Computed values

tetragonal TiS₂ in P4₂/nmc, No. 137; r²SCAN; density: 3.387 g/cm³; mean distance to the nearest neighbour: 2.400 Å; lattice constant a: 4.211 Å; lattice constant c: 6.192 Å; mean distance from the S site to its 2 nearest neighbours: 2.400 Å [observed: TiS2 (P-3m1): density 3.22 g/cm³ (293 K)]
Li3VO4 in Pmn21; PBE+U; volume: 11 Å³ per atom [observed: volume 10.65 Å³/atom (diffraction)]
cubic Al₄PN₃ in P-43m, No. 215; B3LYP (remark: doubtful: the step to a band edge, which was taken from another method's bands, may not hold here); theoretical smallest direct gap: 1.264 eV
orthorhombic InGa₃N₃Sb in Pmm2, No. 25, +0.8% uniaxial deformation along [100]; r²SCAN; density of states within about 0.2 eV of the Fermi level: 0.124 states/eV per atom
tetragonal CPb₃ in P-4m2, No. 115, +3% biaxial (001) strain at constant perpendicular cell length; PBE; density of states within about 0.2 eV of the Fermi level: 0.592 states/eV per atom; mean Fermi velocity: 6.093 10⁵ m/s; mean in-plane stress, positive in tension: 2.139 GPa
monoclinic KLi₇Fe₂O₆ in C2/m, No. 12; PBE+U; volume: 12 Å³ per atom
SnCuO2, sheet, +1.6% uniaxial strain along a shortest lattice vector; PBEsol; mean distance to the nearest neighbour: 2.002 Å; height between the outermost atoms: 1.509 Å; shortest distance from O to its first shell of neighbours: 1.915 Å; longest distance from O to its first shell of neighbours: 1.951 Å; transverse strain in the plane: -0.719 %
orthorhombic Mg₂ScTa in Pmm2, No. 25, +2% isotropic strain within the (001) plane; MACE-MPA-0 (machine-learned potential); energy relative to the unstrained cell: 5.459 meV/atom; mean in-plane stress, positive in tension: 2.091 GPa
LuAu2In in Fm-3m; PBEsol; density of states within about 0.2 eV of the Fermi level: 0.408 states/eV per atom; mean Fermi velocity: 9.030 10⁵ m/s
rhombohedral ordered GaP₀.₅As₀.₅ in R3m, No. 160, ordered R3m structure with 38% unlike-atom pairs; PBE; density: 4.567 g/cm³; mean distance to the nearest neighbour: 2.414 Å; lattice constant a: 3.992 Å; lattice constant c: 77.56 Å
orthorhombic BaSrRu₂O₆ in Amm2, No. 38; r²SCAN; density of states within about 0.2 eV of the Fermi level: 0.597 states/eV per atom
triclinic Na₄SnO₄ in P-1, No. 2, -4.5% uniaxial deformation along [001]; HSE06@PBE; theoretical smallest direct gap: 3.774 eV